Computed values

Co3Ta [R-3m], [0001] axis strained uniaxially by +3% | DFT-PBE | V/N: 12.2 Å³ per atom [expt.: unstrained Co3Ta (R-3m): volume = 12.21 Å³/atom (diffraction)]
Al5CuNbTi [P4/mmm], (001) biaxial strain, ε = -1% | DFT-PBEsol | V/N: 15.1 Å³ per atom
As3Ga5P2 [R3m] | MACE-MPA-0+D3(BJ) (machine-learned potential) | V/N: 21.8 Å³ per atom
IrNi3Ge2Si2 [Pm], +3% biaxial strain in the (001) plane | DFT-PBEsol | V/N: 13.5 Å³ per atom
CoPtCu [P3m1] | DFT-PBE (remark: not the ground state) | V/N: 13.2 Å³ per atom
I2O6Zn [P21], (001) biaxial strain, ε = -1.5% | DFT-PBEsol | V/N: 14.0 Å³ per atom
Ba3O9SnTi2 [P4/mmm], [001] axis strained uniaxially by +0.8% | PET-OMat-S (machine-learned potential) | V/N: 13.7 Å³ per atom
CuLa [Pm-3m] | DFT-PBEsol | V/N: 23.1 Å³ per atom